Calculated properties

Within r2SCAN+DMFT at 600 K with no U on the anions, paramagnetic, from the conductivity under 0.5 eV, CaNbN₂ (calcium niobium nitride) (R3̄m, No. 166) (double counting: following, bands: r2scan, kelvin: 600, wavelength: 633) is found to have a DMFT plasma frequency from the optical conductivity below 0.5 eV of 4.59 eV.

Experiment gives NiV2O6 (P-1) a volume of 10.88 Å³/atom (diffraction). NiV2O6 (C2/c) was studied in r2SCAN+U, where its V/N equals 13.1 A^3/atom.

Within HSE, LiCuSn₂Te₂Se (P6₃mc, No. 186) is found to have a ΔEf of -0.48 eV atom⁻¹.

Within r²SCAN, RaAg (Cmcm) is found to have a logarithmic average phonon frequency ω_log in r2SCAN of 6.0 meV and a λ × mean-squared phonon energy of 14 meV².